Calculated properties

Formula & Symmetry & Case & Functional & Remark & Mean atomic volume [Å³ per atom] & experimental value \\
\hline
WSSe & P-6m2 & -1% biaxial strain in the (0001) plane & PBE+D3(BJ) & - & 18.3 & - \\
Ni3TeO6 & R3 & -3% biaxial strain in the (0001) plane & MACE-MPA-0 (machine-learned potential) & - & 10.4 & unstrained Ni3TeO6 (R3): volume = 10.37 Å³/atom (292 K, diffraction) \\
Pt2HfSe6 & P-3m1 & +1% axial strain in the [1-100] direction & PBE+D3(BJ) & - & 21.6 & - \\
ZrFe2Si2 & I4/mmm & +1.2% (001) biaxial strain & PBE & - & 14.0 & - \\
ferroelectric lithium niobate & R3c & - & SevenNet-l3i5 (machine-learned potential) & - & 11.1 & volume = 10.62 Å³/atom (300 K, diffraction) \\
Ni4GeSi3 & R3 & -0.5% biaxial strain in the (0001) plane & LDA & - & 11.1 & - \\
Y3Cu2 & P63/m & - & PET-OMat-S (machine-learned potential) & - & 24.0 & - \\
zirconia & P42/nmc & - & rigid-ion Morse (force field) & doubtful & 11.0 & volume = 11.16 Å³/atom (diffraction) \\
Pt6FeMn & P4/mmm & - & SevenNet-l3i5 (machine-learned potential) & - & 14.9 & - \\
WAsBr & P-6m2 & pressure: 1 GPa & rev-vdW-DF2 & - & 19.5 & - \\
simple cubic bismuth & - & - & revPBE & - & 35.8 & Bi (R-3m): volume = 35.39 Å³/atom (diffraction) \\
hcp lanthanum & P63/mmc & +1.2% axial strain in the [11-20] direction & PET-MAD-S 1.6 (machine-learned potential) & doubtful: it relaxed to a cell whose proportions differ from the given one's by over 8% & 36.9 & unstrained La (Fm-3m): volume = 37.30 Å³/atom (diffraction) \\
Ta2Mn2O7 & Fd-3m & - & PBE & not the ground state & 12.6 & - \\
Mg2PI & P3m1 & - & PBEsol & - & 29.7 & - \\
potassium hexachlorostannate & P21/c & - & r2SCAN & - & 28.3 & K2SnCl6 (P4/mnc): volume = 27.61 Å³/atom (diffraction) \\
Ga2SeS & P-6m2 & - & PBEsol+D3 & - & 22.4 & - \\
SnMgO2 & Imma & Imma ordering & SevenNet-l3i5 (machine-learned potential) & - & 18.1 & - \\
CoSnGe & Pbca & - & PBE & - & 18.9 & - \\
monoclinic tungsten trioxide & P21/c & -1% (001) biaxial strain & CHGNet 0.3.0 (machine-learned potential) & doubtful & 14.3 & unstrained WO3 (P21/c): volume = 13.24 Å³/atom (diffraction) \\
zinc-blende copper(I) chloride & F-43m & - & PBE & - & 19.9 & volume = 19.90 Å³/atom (diffraction) \\
MnZnNa2O4 & P-6m2 & - & SevenNet-l3i5 (machine-learned potential) & - & 13.3 & - \\
α-silver(II) fluoride & - & +3% (001) biaxial strain & rev-vdW-DF2 & - & 14.4 & unstrained AgF2 (Pbca): volume = 13.80 Å³/atom (diffraction) \\
BiNbSe4 & Cmmm & - & PBE & - & 28.8 & - \\
rhodium germanide & P63/mmc & - & PET-OMat-S (machine-learned potential) & - & 16.2 & RhGe (Pnma): volume = 15.01 Å³/atom (diffraction) \\